Simulation summary

famatinite-type In0.25Ga0.75N by r²SCAN -> volume 12.4 Å³ per atom
divanadium pentoxide [I-4, No. 82] by r²SCAN+rVV10 -> volume 11.5 Å³ per atom [experiment: V2O5 (Pmmn): volume = 12.91 Å³/atom (diffraction)]